Simulation summary

Compound	Space group	Method	Calculated band gap [eV]	lab value
Al2 Zn1 Zr1	I4/mmm, No. 139	DFT-r2SCAN	0.00	-
S1 Se1 Tc1	F-43m, No. 216	DFT-HSE06	0.63	-
Ac1 Ga1 O3	Cm, No. 8	DFT-PBEsol	2.27	-
Bi2 La1 Lu1 O6	R3, No. 146	DFT-HSE06	4.19	-
Cl4 In1 K1	I41/a, No. 88	DFT-HSE06	5.00	-
scheelite-type PbWO4	-	evGW0	5.09	optical gap 4.3 eV (exciton peak from polarized reflectivity)
Br1 F1 Ge1	P212121, No. 19	DFT-HSE06	3.94	-
CdI2-type GeI2	P-3m1, No. 164	DFT-HSE06	2.60	band gap 2.59 eV (optical measurement)